{"formula": "As₂S₂Te", "sg": "P2₁/c", "xc": "r2SCAN+rVV10", "calculated minimum direct band gap [eV]": 1.25}
{"formula": "BaYAuSe3", "sg": "Cmcm", "xc": "HSE", "calculated minimum direct band gap [eV]": 2.20, "bandgap calculated with spin–orbit coupling (SOC) [eV]": 1.88}
{"formula": "La₂OSe₄Si", "sg": "P2₁", "case": "without spin polarization", "xc": "r2SCAN+rVV10", "calculated minimum direct band gap [eV]": 1.30}
{"formula": "copper molybdate (CuMoO₄)", "sg": "P2₁", "xc": "r2SCAN+U", "calculated minimum direct band gap [eV]": 2.02}
{"formula": "K₃Mn₄O₁₇Ta₃", "sg": "P3m1", "xc": "HSE", "calculated minimum direct band gap [eV]": 2.87}
{"formula": "InSbSe₅Si", "sg": "P-1", "xc": "r2SCAN+rVV10", "calculated minimum direct band gap [eV]": 1.53}
{"formula": "O₁₁PbTa₄", "sg": "P2/c", "xc": "r2SCANh", "calculated minimum direct band gap [eV]": 4.43, "bandgap calculated with spin–orbit coupling (SOC) [eV]": 4.29, "mass per unit volume [g/cm^3]": 9.15, "energy relative to competing phases [meV atom⁻¹]": 11, "lab value": "O11PbTa4 (R3): band gap = 3.8 eV (powder)"}
{"formula": "Ba2ZrS4", "sg": "I4/mmm", "xc": "HSEsol", "calculated minimum direct band gap [eV]": 1.41, "bandgap calculated with spin–orbit coupling (SOC) [eV]": 1.25, "mass per unit volume [g/cm^3]": 4.33, "energy relative to competing phases [meV atom⁻¹]": -2}
{"formula": "AgCsFNO₃", "sg": "P-6m2", "xc": "HSE", "calculated minimum direct band gap [eV]": 4.13}
{"formula": "Li₁₅Mn₄O₁₃P₇", "sg": "P-42m", "xc": "HSE", "calculated minimum direct band gap [eV]": 2.40, "mass per unit volume [g/cm^3]": 2.68, "energy relative to competing phases [meV atom⁻¹]": 50}
{"formula": "MnO₃Tc", "sg": "Pnma", "xc": "HSE", "calculated minimum direct band gap [eV]": 2.03}
{"formula": "La₇O₂₁OsTi₄", "sg": "P-3c1", "xc": "r2SCAN+U", "calculated minimum direct band gap [eV]": 1.42}
{"formula": "scandium aluminate (ScAlO₃)", "sg": "R-3", "xc": "HSE", "calculated minimum direct band gap [eV]": 6.47}
{"formula": "magnesium chromate (MgCrO₄)", "sg": "Cmcm", "xc": "HSE", "calculated minimum direct band gap [eV]": 3.87}
{"formula": "MgN₄SrZr₂", "sg": "R-3m", "xc": "HSE", "calculated minimum direct band gap [eV]": 2.25}
{"formula": "HLi₂Mo₄N₃O₅", "sg": "C2/m", "xc": "r2SCANh", "calculated minimum direct band gap [eV]": 1.71, "mass per unit volume [g/cm^3]": 6.01, "energy relative to competing phases [meV atom⁻¹]": 65}
{"formula": "Na₂O₆OsSn", "sg": "R3", "xc": "HSE", "calculated minimum direct band gap [eV]": 1.84}
{"formula": "Pr2B4O8ICl", "sg": "P1", "xc": "HSE", "remark": "4f levels left out", "calculated minimum direct band gap [eV]": 3.93}
{"formula": "Al₂O₆RuV", "sg": "P-1", "xc": "r2SCAN+U", "calculated minimum direct band gap [eV]": 0.60}
{"formula": "C2N2Se2", "sg": "P212121", "xc": "HSE", "calculated minimum direct band gap [eV]": 3.53}
{"formula": "Nb₂O₉V₄", "sg": "P3₁", "xc": "HSE", "calculated minimum direct band gap [eV]": 1.07}
{"formula": "AgAsTeO6", "sg": "P-31c", "xc": "HSE", "calculated minimum direct band gap [eV]": 2.13, "bandgap calculated with spin–orbit coupling (SOC) [eV]": 2.08}
{"formula": "Ag2HgZnF4", "sg": "I-42m", "xc": "HSE", "calculated minimum direct band gap [eV]": 2.95, "bandgap calculated with spin–orbit coupling (SOC) [eV]": 2.51}
{"formula": "MgGa2SiAs4", "sg": "I-42m", "xc": "HSE", "calculated minimum direct band gap [eV]": 1.61}
{"formula": "Si2O3NH", "sg": "P21", "xc": "HSE", "calculated minimum direct band gap [eV]": 6.59}
{"formula": "MgFe2RuO6", "sg": "R3", "xc": "HSE", "calculated minimum direct band gap [eV]": 1.62}
{"formula": "InK₄LiSn₃", "sg": "Cc", "xc": "HSE", "calculated minimum direct band gap [eV]": 0.95, "bandgap calculated with spin–orbit coupling (SOC) [eV]": 0.94}
{"formula": "BaAg2SiS4", "sg": "I-42m", "xc": "r2SCAN+rVV10", "calculated minimum direct band gap [eV]": 1.86, "lab value": "smallest direct gap = 2.7 eV (powder, diffuse reflectance)"}
{"formula": "La2WO5", "sg": "Pmmm", "xc": "r²SCAN", "calculated minimum direct band gap [eV]": 0.10}
{"formula": "CoO₆RuZr", "sg": "P-31c", "xc": "r2SCAN+U", "calculated minimum direct band gap [eV]": 1.18}
{"formula": "Cs2LiMgInSn3", "sg": "C2/m", "xc": "HSE", "calculated minimum direct band gap [eV]": 0.95, "bandgap calculated with spin–orbit coupling (SOC) [eV]": 0.62}
{"formula": "yttrium orthoaluminate (YAlO₃)", "sg": "Pnma", "xc": "HSE", "calculated minimum direct band gap [eV]": 7.36}